1. Ba8Sb4OH2 (I4/mmm): DFT (PBEsol) formation enthalpy -1.23 eV atom⁻¹
2. tungsten molybdenum sulfide (WMoS4), two-dimensional structure: DFT (PBE) formation enthalpy -0.86 eV atom⁻¹
3. zirconium tin platinum sulfide (Zr2SnPtS8) (C2/c): DFT (PBEsol) (remark: doubtful: it includes the strain energy of another functional's geometry) formation enthalpy -0.92 eV atom⁻¹
4. ZrHfN2 (P4/mmm): PW91 (remark: doubtful: it includes the strain energy of another functional's geometry) formation enthalpy -1.76 eV atom⁻¹
5. zinc gallium aluminum oxide (Zn2GaAl3O8) (R-3m): WC (remark: doubtful: it includes the strain energy of another functional's geometry) formation enthalpy -2.47 eV atom⁻¹
6. BiIn2GaO6 (R3): MACE-MPA-0+D3(BJ) (machine-learned potential) formation enthalpy -1.75 eV atom⁻¹
7. Zr3Si3N8 (R-3m): DFT (PBE) (remark: doubtful) formation enthalpy -0.91 eV atom⁻¹
8. lead tin titanium oxide (Pb2SnTiO6) (Imm2): LAK formation enthalpy -2.21 eV atom⁻¹
9. NdNiSn (Pnma): DFT (PBE) formation enthalpy -0.63 eV atom⁻¹
10. lithium tantalate (P4/mbm): DFT (PBE) formation enthalpy -2.64 eV atom⁻¹; vs observed: LiTaO3 (rhombohedral, R3c): formation enthalpy -1416 kJ/mol, or -2.935 eV/atom (powder, 298 K, oxide melt solution calorimetry with thermochemical cycle)
11. Pd3Ga2Sn2 (Cm): DFT-LDA (remark: doubtful: it includes the strain energy of another functional's geometry) formation enthalpy -0.44 eV atom⁻¹
12. zirconium vanadium ruthenium silicide (Zr2VRu3Si3) (Amm2): MACE-MPA-0 (machine-learned potential) formation enthalpy -0.81 eV atom⁻¹